First-principles data

* ZnMg3SeTe3 (Pmm2, no. 25): r2SCAN electron effective mass 0.21 electron masses
* KLiBe2P2 (P-3m1, no. 164): mBEEF electron effective mass 0.60 electron masses
* ZnAlPS (R3m, no. 160): TASK electron effective mass 0.37 electron masses
* Mg2SiGeN4 (Pc, no. 7): r2SCAN electron effective mass 0.31 electron masses
* Pb2ZnSeTe2 (I-4m2): PBEsol electron effective mass 0.53 electron masses
* K4Ca2Cd2Bi3Sb (Fmm2, no. 42): HISS electron effective mass 0.10 electron masses
* AgAlGeSe2S2 (C2, no. 5): r2SCAN+D3(BJ) electron effective mass 0.26 electron masses
* KCu3SSe (P3m1, no. 156): PBEsol electron effective mass 0.35 electron masses
* CdZn3Si2O8 (R-3m): AM05 electron effective mass 0.30 electron masses
* Cu2InAlSe3S (P1, no. 1): HISS electron effective mass 0.18 electron masses
* BeZn3S4 (P-43m, no. 215): mTASK electron effective mass 0.40 electron masses
* CaZn3O4 (R-3m, no. 166): LDA electron effective mass 0.24 electron masses
* LuScV2O8 (I-4m2, no. 119): r2SCAN electron effective mass 1.13 electron masses
* KLiMg3O4 (Cm): LDA electron effective mass 0.38 electron masses
* Li2AgGa3O6 (C2/m, no. 12): HSE06 electron effective mass 0.47 electron masses
* ScGeSbS4 (R3m, no. 160): optB86b-vdW electron effective mass 1.01 electron masses
* Na2S2O5 (P21/m, no. 11): r2SCAN electron effective mass 1.71 electron masses
* YScIn2N4 (P-42m, no. 111): mTASK electron effective mass 0.27 electron masses
* GaAl6Sb7 (I-4m2, no. 119): mTASK electron effective mass 0.25 electron masses
* Sr2Ag2S2Se (C2/m): r2SCAN electron effective mass 0.28 electron masses
* BeCdHgS3 (P3m1, no. 156): WC electron effective mass 0.12 electron masses
* Bi2O2Se (Immm, no. 71): PBEsol+D3(BJ) (remark: doubtful) electron effective mass 0.26 electron masses; vs experiment: Bi2O2Se (body-centred tetragonal, I4/mmm): electron mass = 0.14 m_e (single crystal, in the basal plane, 10 K, ARPES)
* K2TlAsF6 (R3): r2SCAN electron effective mass 0.89 electron masses
* Li2AlIrO4 (P2/m, no. 10): N12 electron effective mass 1.05 electron masses